DFT results

MnFe in Pm-3m
functional: GGA-PBE
θD from elastic constants: 509.5 K

trigonal Mg2TiO4 in P-3m1, trigonal, on the lattice of Mg2SiO4
functional: GGA-PBEsol
remark: without LO-TO splitting
top zone-centre optical mode: 821 cm⁻¹
lab value: unstrained Mg2TiO4 (alloy, Fd-3m): highest zone-centre phonon 728 cm⁻¹ (Raman spectroscopy)

GaSb
functional: PET-OMat-S (machine-learned potential)
bulk modulus K: 46 GPa
lab value: bulk modulus 56.35 GPa (cubic, 298 K)

WCu in P4/mmm, -3% biaxial strain in the (001) plane
functional: GGA-PBEsol
mean atomic volume: 13.3 Å^3/atom

trigonal Zn3SeTe2 in P3m1, trigonal
functional: PBEsol+D3
electron effective mass m*: 0.09 m₀

NbZrGe2O8 in P-4m2
functional: GGA-PBEsol
remark: doubtful
density of states N(E) averaged over approximately EF ± 0.4 eV: 0.173 states/eV per atom

tetragonal KMn2As2 in I4/mmm, tetragonal
functional: GGA-PBEsol
remark: not the ground state
density of states N(E) averaged over approximately EF ± 0.2 eV: 0.659 states/eV per atom
spin polarization P close to the Fermi level: -56.83 %
largest local spin magnetic moment μ_spin: 1.993 Bohr magnetons

YTaSe4 in P-6m2
functional: rev-vdW-DF2
computed VBM–CBM gap: 0.00 eV

beta-Si3N4 in P63/m, hexagonal, -2% uniaxial strain along [1-100]
functional: CHGNet 0.3.0 (machine-learned potential)
energy relative to the unstrained structure: 2.973 meV per atom
uniaxial normal stress (compression negative): -4.392 GPa

Y3ScIn2N6 in Pmmm
functional: DFT-LDA
computed smallest direct gap: 0.301 eV

orthorhombic CrVO2S2 in Cmmm, orthorhombic
functional: MACE-MPA-0 (machine-learned potential)
bulk modulus K: 114 GPa

Pd
functional: r²SCAN
density of states N(E) averaged over approximately EF ± 0.2 eV: 2.072 states/eV per atom
average Fermi velocity: 2.920 10⁵ m/s
GH: 42.24 GPa
Hill-averaged Young's modulus: 117.9 GPa
second-order elastic constant C11: 218.0 GPa
second-order elastic constant C12: 173.2 GPa
lab value: shear modulus 43 GPa (polycrystal), Young's modulus 117 GPa (cold worked), C11 234.1 GPa (fcc, 0 K), C12 173 GPa (single crystal, 298 K)